defect chalcopyrite cadmium thioaluminate, -1.2% isotropic strain within the (110) plane by GGA-PBEsol => volume per atom 21.8 Å³ per atom; vs lab value: unstrained CdAl2S4 (I-4): volume 22.82 Å³/atom (diffraction)
Ca2ZrSnO6 (P4/mmm), at 5 GPa by GGA-PBE => volume per atom 13.3 Å³ per atom
silica (Pccn, No. 56) by Vashishta (force field) => volume per atom 13.5 Å³ per atom; vs lab value: SiO2 (P3121): volume 12.58 Å³/atom (diffraction)
Co₂PtPdSi₂ (P4̄m2, No. 115) by GGA-PBEsol => volume per atom 13.5 Å³ per atom
hafnia (Pca2₁, No. 29), +1.5% isotropic strain within the (001) plane by GGA-PBEsol => volume per atom 11.3 Å³ per atom; vs lab value: unstrained HfO2 (P21/c): volume 11.53 Å³/atom (diffraction)
rock-salt scandium nitride (Fm3̄m, No. 225) by AM05 => volume per atom 11.2 Å³ per atom; vs lab value: volume 10.94 Å³/atom (diffraction)
wurtzite aluminum arsenide, -3% isotropic strain within the (0001) plane by r²SCAN => volume per atom 21.8 Å³ per atom; vs lab value: unstrained AlAs (F-43m): volume 22.67 Å³/atom (diffraction)
zinc-blende gallium nitride (F4̄3m, No. 216), +1.6% isotropic strain within the (001) plane by GFN1-xTB (tight binding) => volume per atom 13.1 Å³ per atom; vs lab value: unstrained GaN (P63mc): volume 11.52 Å³/atom (diffraction)